DFT results

Within r2SCAN+DMFT on the frontier bands at 600 K, paramagnetic, ZnNiF₄ (Cmmm) (bands: r2scan, kelvin: 600) is found to have a paramagnet's gap by DMFT on the frontier bands of 8.0 eV, a paramagnet's lasting local moment along one axis by DMFT on the frontier bands of 2 μB and an instantaneous local moment along one axis by DMFT on the frontier bands of 2 μB.

Within r2SCAN meta-GGA, Cs₂NbSbO₆ (C2/m) is found to have a theoretical band gap of 3.99 eV.

Within r2SCAN+U, Na₂Co₅O₁₀ (P1) is found to have a largest atomic moment of 1.05 μB and a magnetisation of 0.06 T.

Li₄PrZnSb₃ (R3m) was studied in r2SCAN+rVV10 (remark: 4f levels left out), where its theoretical least direct gap equals 0.70 eV.

Within DFT (PBE), CrN (P-6m2) is found to have a bulk modulus of 357 GPa. In the lab, CrN (Pnma) shows a bulk modulus of 243 GPa (zero-pressure modulus from compression).

BaZnOTe (R3m) was studied in HSE06 hybrid DFT, where its theoretical least direct gap equals 2.95 eV, its density equals 5.51 g/cm³ and its energy above competing phases equals 26 meV/atom.

Within r2SCAN+U, CsCoO₂ (Fmmm) is found to have a volume of 21.7 Å³ per atom.

Ta₂O₂N (P-3m1) was studied in r2SCAN+rVV10, where its volume equals 11.4 Å³ per atom.

Within HSE06 hybrid DFT, K₃BeF₅ (I4/mcm) is found to have a theoretical least direct gap of 8.64 eV.

Hf₂NbN₂ (I4/mmm) was studied in r2SCAN meta-GGA, where its volume equals 13.3 Å³ per atom.

Within r2SCAN+rVV10, barium carbonate (R3m) is found to have a theoretical band gap of 5.31 eV.

Within r2SCAN meta-GGA, Cs₂NiSb₂ (Imma) is found to have a volume of 66.3 Å³ per atom.

Within a fit to the RPA's screening (on r2SCAN's bands), alpha-gallium germanium telluride is found to have an inverse range of the screening of 1.15 Å⁻¹.

Within a fit to the RPA's screening (on r2SCAN's bands), Cs2TlBiF6 (Fm-3m) is found to have an inverse range of the screening of 1.23 Å⁻¹.

Within r2SCAN+rVV10, LuTlPo2 (P63/mmc) is found to have an energy of formation of -0.90 eV per atom.

Within r2SCAN meta-GGA, IrBr₂F₄ (C2/m) is found to have a net moment of 0.00 μB per atom.

bcc tellurium(VI) fluoride was studied in r2SCAN meta-GGA, where its density equals 3.00 g/cm³, its energy above competing phases equals 17 meV/atom and its cohesive energy equals 3.25 eV/atom. Measurements on it find a density of 3.16 g/cm³ (cubic, 233 K, X-ray lattice constant).

KNiS₂ (I-42d) was studied in r2SCAN meta-GGA, where its theoretical band gap equals 0.00 eV.

iron dibromide (C2/m) was studied in r2SCAN+U+rVV10, where its net moment equals 0.00 μB per atom. In the lab, FeBr2 (P-3m1) shows a saturation moment per atom of 1.416 μB (in a saturating field, 4.2 K, magnetization above the metamagnetic transition at 3.15 T).

Within PBEsol+DMFT at 600 K, ferric fluoride (P6₃22) (double counting: following, kelvin: 600) is found to have a magnetic ions' share of the states at the poorer edge of the gap by DMFT, taken as 0 if there is no gap or a wide band sets it of 51 %.

Within HSE06 hybrid DFT, trigonal tripotassium sodium diselenate is found to have a theoretical least direct gap of 6.00 eV, a density of 3.10 g/cm³ and an energy above competing phases of -1 meV/atom.

Within HSE06 hybrid DFT, cubic rubidium trifluorocadmate (Pm-3m) is found to have a net moment of 0.00 μB per atom.

LaSbAs (Cmce) was studied in r2SCAN+rVV10, where its volume equals 27.5 Å³ per atom.

Within r2SCAN+U, Li₂NiFe₃F₁₂ (P321) is found to have a density of 4.03 g/cm³ and an energy above competing phases of 1 meV/atom.